DFT results

SOGGA run on AuGeP in P3m1 finished: V/N = 16.9 Å3/atom
EAM (force field) run on CoNiAg₄ intermetallic in P4/mmm finished: V/N = 15.3 Å3/atom
DFT-LDA run on copper tin telluride Cu₂SnTe₃ in Imm2, +2% biaxial strain in the (010) plane finished: V/N = 28.5 Å3/atom
PET-OMat-S (machine-learned potential) run on WC-type ZrTe, +1.6% biaxial strain in the (10-10) plane finished: V/N = 24.7 Å3/atom [measured: unstrained ZrTe (P-6m2): volume 23.63 Å³/atom (diffraction)]
r2SCAN meta-GGA run on cubic antiperovskite Sr3GeO in Pm-3m finished: V/N = 25.7 Å3/atom [measured: Sr3GeO (Pnma): volume 25.73 Å³/atom (diffraction)]
DFT-LDA run on ZnSnSe3 in R-3 finished: V/N = 23.4 Å3/atom
HSE06 hybrid DFT run on InNiBi in F-43m finished: V/N = 21.5 Å3/atom
r2SCAN meta-GGA run on Co₂NiAl intermetallic in P4/mmm, at 12 GPa finished: V/N = 10.6 Å3/atom